Nowotny–Juza LiCdAs, (110) surface, thickness t = 4.5 Å
functional: PBEsol+D3(BJ)
remark: doubtful: it includes the strain energy of another functional's geometry
γ_surf: 0.78 J/m²

Fe₂Co₅ intermetallic, (100) thin film, ~8 Å thick ({310} of the parent cubic lattice)
functional: GGA-PBE
magnetic moment: 2.02 μ_B/atom

sodium silver lithium sulfide (NaAgLi₂S₂) [P-4m2, no. 115]
functional: GGA-PBE
θD from elastic constants: 279.6 K

ordered Sc₀.₅Al₀.₂₅In₀.₂₅N [Cm, no. 8]
functional: GGA-PBEsol
mean bond length at the In site for 6-fold coordination: 2.289 Å
mean bond length at the Al site for 6-fold coordination: 2.126 Å

ordered Hf₀.₂₅Zr₀.₅Ti₀.₂₅Si [Pm, no. 6]
functional: r²SCAN
unit-cell edge length a: 5.226 Å
lattice constant b: 3.747 Å
c: 6.864 Å

ThPd₄Al₈ intermetallic [C2/m, no. 12]
functional: r²SCAN
unit-cell edge length a: 10.40 Å
lattice constant b: 8.882 Å
c: 5.403 Å

copper lead oxide (CuPbO₂) [P4mm, no. 99], 2D sheet, layer count 4
functional: rev-vdW-DF2
cleaving energy: 0.69 J/m²

cadmium iron oxide (CdFeO₂) [I4₁22, no. 98]
functional: LDA
DOS near EF (about ±0.4 eV): 0.564 states/eV per atom
spin polarization near EF: -65.08 %
maximum local spin moment: 2.889 Bohr magnetons

ordered Ga₀.₅Al₀.₅As [Cm, no. 8], (010) surface, thickness t = 10.0 Å
functional: GGA-PBEsol
EA: 3.99 eV

zinc-blende AlP, (110) surface, thickness t = 11.7 Å
functional: LDA
EA: 4.67 eV

Fe₅Ni₃ intermetallic [C222, no. 21], Zn replacing Fe (site 3 of 4), 10% Zn doping, in-plane biaxial strain of +2%, (001) orientation (pseudocubic {110})
functional: GGA-PBEsol
DOS near EF (about ±0.4 eV): 0.984 states/eV per atom
spin polarization near EF: -45.03 %
net spin magnetic moment per cell: 26.21 Bohr magnetons
maximum local spin moment: 2.565 Bohr magnetons

NbS₂Br₂ [P-1, no. 2]
functional: HSE06@PBE
calculated band-gap energy: 2.36 eV

Sb₂STe₂ [C2/m, no. 12]
functional: PET-MAD-S 1.6+D3(BJ) (machine-learned potential)
remark: without LO-TO splitting
top zone-centre optical mode: 236 cm^-1

zinc-blende GeC [F-43m], Al substituting for Ge, 1 in 16
functional: GGA-PBEsol
substitution energy E_sub: 0.24 eV

NdB6 [Pm-3m]
functional: GGA-PBEsol
spin polarization near EF: 92.30 %
maximum local spin moment: 3.284 Bohr magnetons
measured: ordered moment = 1.74 μB (for Nd, roughly)

ordered BaHg₀.₅Zn₀.₅O₂ [P4/mmm, no. 123], neutral O vacancy (6-fold site), +2% biaxial strain in the (001) plane of the ordered structure, 32-atom supercell, referenced to the pure elements
functional: GGA-PBEsol
remark: doubtful: it includes the strain energy of another functional's geometry
energy of formation: 3.35 eV

lithium gallium aluminum oxide (Li₃GaAl₂O₆) [C2/m, no. 12], (100) surface, thickness t = 13.0 Å
functional: PBE0@PBE
calculated band-gap energy: 4.91 eV

barium tin germanide (BaSnGe₂) [Cmcm, no. 63], (001) surface, thickness t = 10.4 Å
functional: LDA
average nearest-neighbour interatomic distance: 2.831 Å
slab thickness d between the centres of the outermost atoms: 7.726 Å
separation of the closest pair of atoms: 2.560 Å

In6P3SbAs2 [P31m], (10-10) surface, 6.4 Å film
functional: r²SCAN+rVV10
calculated band-gap energy: 1.15 eV

TiNbB2 [Amm2], Ta substituting for Ti, 1 in 7
functional: r²SCAN
substitution energy E_sub: -0.07 eV

strontium zinc phosphide (SrZn₂P₂) [P-3m1, no. 164], As replacing P, site fraction 1/12
functional: GGA-PBEsol
substitution energy E_sub: 0.16 eV

GeSi7 [P-4m2], neutral Ge-on-Si antisite (site 2 of 4), under -3% of biaxial strain in the (001) plane, 32-atom cell, Si-rich
functional: SevenNet-l3i5 (machine-learned potential)
energy of formation: -0.16 eV

Ru₂CoSn intermetallic [Fm-3m, no. 225], (110) surface, thickness t = 6.5 Å
functional: r²SCAN
magnetic moment: 1.04 μ_B/atom

ordered AlP₀.₅Sb₀.₅ [R3m, no. 160]
functional: HSE
calculated band-gap energy: 1.13 eV